Computed values

crystal & space group & case & theory & result & experiment \\
\hline
MoN8WZn6 & Pm & (010) plane strained biaxially by +1.5%, remaining dimensions unchanged & GGA-PBEsol & harmonic mean of the directional hole effective masses 1.403 mₑ; strain energy per atom 5.706 meV per atom; average of the two in-plane principal stresses (tension taken as positive) 5.120 GPa & - \\
In3O6Sc & P-3m1 & - & LDA & average electron effective mass 0.22 mₑ & - \\
AgAu2CuSn2 & Immm & -1% biaxial strain parallel to (010) & GGA-PBE & mean density of states in a window of roughly ±0.2 eV centred on EF 0.349 states/eV per atom; average of the two in-plane principal stresses (tension taken as positive) -1.072 GPa & - \\
double perovskite Ca2MnO6Re & - & - & PBE+U & highest spin moment of any atom 4.520 μ_B & ordered moment 4.35 μB (monoclinic double perovskite, for Mn, 2 K, neutron powder diffraction) \\